tetragonal LuCo2GeSi in No. 107 (in the unit cell of LaCo2GeSi) was studied in SCAN, where its calculated bandgap equals 0.00 eV.

TiCoPtRu in Pmmm was studied in DFT-r2SCAN, where its electronic density of states near the Fermi level (within about 0.2 eV) equals 0.863 states/eV per atom and its average band velocity magnitude at EF equals 3.701 10⁵ m/s.

Within BLYP, rhombohedral Au4SnIn intermetallic in No. 146 (at 8 gigapascals) is found to have an average volume per atom of 20.6 Å^3/atom.

half-Heusler NbCoSb was studied in DFT-PBEsol, where its average volume per atom equals 17.1 Å^3/atom.

Within DFT-PBEsol, LiLaRu2O6 in P4/mmm is found to have a calculated bandgap of 0.00 eV.

SnSi11 in Cm (on the lattice of GeSi11) was studied in RPBE (remark: doubtful: the gap is so narrow that the bands may be crossed or inverted), where its calculated bandgap equals 0.14 eV.

Within revPBE, rhombohedral Ge2SSe in No. 166 is found to have a lowest zone-center optical phonon frequency (negative if imaginary) of -102.2 cm⁻¹.

As measured, CuAlSe2 (I-42d) has a volume of 21.54 Å³/atom (diffraction). chalcopyrite CuAlSe2 was studied in DFT-PBEsol, where its average volume per atom equals 21.3 Å^3/atom.

Within GFN1-xTB (tight binding), SiSn in P63mc (+0.5% biaxial strain in the (0001) plane) is found to have a lowest zone-center optical phonon frequency (negative if imaginary) of 25.38 cm⁻¹.

w-InN ((11-20)-plane biaxial strain: -2.25%) was studied in GFN1-xTB (tight binding), where its elastic strain energy equals 7.154 meV per atom and its avg. in-plane stress (+ = tension) equals -2.962 GPa.

cubic Mo3ZnN (molybdenum zinc nitride) in No. 221 was studied in DFT-PBE, where its ΔEf equals -0.09 eV atom⁻¹.

Experimentally, Ir (Fm-3m) has a volume of 14.15 Å³/atom (diffraction). Within DFT (LDA), face-centered cubic Ir is found to have an average volume per atom of 13.8 Å^3/atom.

tetragonal ZrCuSiAs in No. 129 was studied in DFT-r2SCAN, where its average volume per atom equals 16.2 Å^3/atom.

Experimentally, CoAl (Pm-3m) has a bulk modulus of 162 GPa (CsCl type). Within MEAM (force field), B2 CoAl in Pm-3m is found to have a K0 of 163 GPa.

Within DFT-PBEsol, tetragonal FeAg intermetallic in No. 123 is found to have a net spin moment of 1.44 μB per atom.

2H-PbI2 was studied in PBE+D3(BJ), where its CBM effective mass equals 0.32 m₀.